DFT results

crystal	symmetry	theory	bulk modulus K [GPa]	experiment
cubic barium tin oxide	Pm-3m, #221	HSEsol	173	bulk modulus 145.87 GPa (ceramic, 298 K, 95% dense, derived from measured E and G)
B2 MgAg	Pm-3m	DFT-r2SCAN	71	bulk modulus 68.6 GPa (beta', single crystal, 77 K, from single-crystal elastic constants)
1T-TiSe2	P-3m1	BEEF-vdW	18	-
β-B₂HfO₅	-	PET-MAD, Reuss's bound at 300 K, on a structure that the potential relaxed and DFT didn't	222	bulk modulus 223 GPa (single crystal, synchrotron single-crystal X-ray diffraction in a diamond anvil cell)